1. rocksalt AlSb, P = 0.5 GPa: PET-OMat-S (machine-learned potential) volume per atom 24 Å^3/atom [lab value: AlSb (F-43m) at ambient pressure: volume = 28.86 Å³/atom (diffraction)]
2. rhombohedral titanium iron oxide TiFe3O6 (space group R3, #146): DFT (LDA) volume per atom 9 Å^3/atom